Within CHGNet 0.3.0 (machine-learned potential), HfCo2Si (P4/mmm) (-1% uniaxial strain along [110]) (remark: doubtful: it relaxed to a cell whose proportions differ from the given one's by over 8%) is found to have a volume of 13 Å³ per atom.
Within DFT (PBE), Ba2ZrTiO6 (Pmm2) (-1.5% biaxial strain in the (001) plane) is found to have a volume of 14 Å³ per atom.
Within PET-OMAD-S (machine-learned potential), Ge3Si7 (R3m) (+0.8% biaxial strain in the (010) plane) is found to have a volume of 21 Å³ per atom.
In3Ga2P3As2 (Imm2) was studied in DFT (PBEsol), where its volume equals 24 Å³ per atom.
Experimentally, AlBO3 (R-3c) has a volume of 7.91 Å³/atom (diffraction). calcite-type AlBO3 was studied in PET-MAD-S 1.6 (machine-learned potential), where its volume equals 8 Å³ per atom.
In the lab, unstrained InBi (P4/nmm) shows a volume of 29.88 Å³/atom (diffraction). Within MACE-MPA-0 (machine-learned potential), InBi (Immm) (-0.5% uniaxial strain along [100]) is found to have a volume of 31 Å³ per atom.
Within CHGNet 0.3.0+D3(BJ) (machine-learned potential), Cd2SeSO8 (Amm2) (+1.6% biaxial strain in the (001) plane) is found to have a volume of 14 Å³ per atom.
Within MACE-MPA-0 (machine-learned potential), TiTaSi4 (F222) (at 12 GPa) is found to have a volume of 14 Å³ per atom.
W2S3Se (P3m1) (at 1.5 GPa) was studied in GFN1-xTB (tight binding), where its volume equals 17 Å³ per atom.
HgZnTe2 (P3m1) (-1.5% biaxial strain in the (0001) plane) was studied in DFT (PBE), where its volume equals 32 Å³ per atom.
Zn2Sn2P3As (C2) (+2% biaxial strain in the (010) plane) was studied in DFT (PBE), where its volume equals 25 Å³ per atom.
Pb3Ru2O7 (I4/mmm) was studied in SevenNet-0 (machine-learned potential), where its volume equals 14 Å³ per atom.
Hf2SnSiO8 (Imm2) was studied in DFT (PBE), where its volume equals 11 Å³ per atom.
As measured, unstrained Si3N4 (P63/m) has a volume of 10.39 Å³/atom (200 K, diffraction). Within DFT (PBEsol), beta-Si3N4 (P63/m) (-1.2% biaxial strain in the (0001) plane) is found to have a volume of 10 Å³ per atom.
Experimentally, SrSe (Fm-3m) has a volume of 30.23 Å³/atom (diffraction). Within DFT (PBE), rock-salt SrSe (Fm-3m) is found to have a volume of 31 Å³ per atom.
Ti2CSi (R-3m) (+0.8% biaxial strain in the (0001) plane) was studied in SevenNet-l3i5 (machine-learned potential), where its volume equals 13 Å³ per atom.
Within SevenNet-0 (machine-learned potential), Ta9Co2S6 (P-62m) is found to have a volume of 18 Å³ per atom.
As measured, SrTiO3 (Pm-3m) at ambient pressure has a volume of 11.85 Å³/atom (diffraction). cubic perovskite SrTiO3 (at 10 GPa) was studied in rev-vdW-DF2, where its volume equals 12 Å³ per atom.
When CoPt (P4/mmm) is measured, the volume is 13.34 Å³/atom (diffraction). Within SevenNet-l3i5 (machine-learned potential), L10 CoPt is found to have a volume of 14 Å³ per atom.
CaY (Pm-3m) (-1% uniaxial strain along [110]) was studied in DFT (PBE), where its volume equals 36 Å³ per atom.
In the lab, NiZn (Pm-3m) shows a volume of 12.30 Å³/atom (diffraction). Within CHGNet 0.3.0 (machine-learned potential), β-NiZn (Pm-3m) is found to have a volume of 12 Å³ per atom.
Within DFT (PBE), CaAg4PSb (R3m) is found to have a volume of 21 Å³ per atom.
MgCuZn2O4 (P3m1) was studied in SevenNet-l3i5 (machine-learned potential), where its volume equals 12 Å³ per atom.
SrCuNiAs2 (I-4m2) (+3% uniaxial strain along [100]) was studied in DFT (PBEsol), where its volume equals 18 Å³ per atom.
Within DFT (PBE), Bi2VPO8 (I-4) is found to have a volume of 13 Å³ per atom.
RbLiVO3 (Cmcm) was studied in PBE+U, where its volume equals 16 Å³ per atom.
Within DFT (PBE), CoCu (P-6m2) is found to have a volume of 11 Å³ per atom.
Within vdW-DF-cx, GeSiO4 (P21/c) is found to have a volume of 9 Å³ per atom.
In experiments on AlSb (F-43m), the volume is 28.86 Å³/atom (diffraction). wurtzite AlSb was studied in DFT (PBE), where its volume equals 30 Å³ per atom.
Within r2SCAN meta-GGA, PtCo3Ge2Si2 (Pm) (at 3 GPa) is found to have a volume of 13 Å³ per atom.
In the lab, unstrained BiTe (P-3m1) shows a volume of 33.94 Å³/atom (diffraction). Within PET-OMat-S+D3(BJ) (machine-learned potential), tsumoite (BiTe) (+1.6% biaxial strain in the (0001) plane) is found to have a volume of 34 Å³ per atom.
When SiC (R3m) is measured, the volume is 10.33 Å³/atom (diffraction). SiC (P3m1) was studied in PET-OMat-S (machine-learned potential), where its volume equals 11 Å³ per atom.